Simulation summary

Crystal & Symmetry & System & Functional & Result & experimental value \\
\hline
HfZrSi2O8 & I-4, No. 82 & -1.2% biaxial strain in the (001) plane & PBEsol & volume 10 Å³ per atom & - \\
Mg4GeSe3S2 & Cm, No. 8 & - & WC & volume 20 Å³ per atom & - \\
ZrPd2 & I4/mmm, No. 139 & on the lattice of TiPd2 & N12 & wavenumber of the lowest-lying optical phonon at the Brillouin zone centre (negative if imaginary) 176.8 cm^-1 & - \\
Ga4AlN5 & I-4m2, No. 119 & - & PBEsol & calculated bandgap 2.1 eV & Al0.2Ga0.8N (alloy, P63mc): band gap = 3.81 eV (film, photoluminescence peak) \\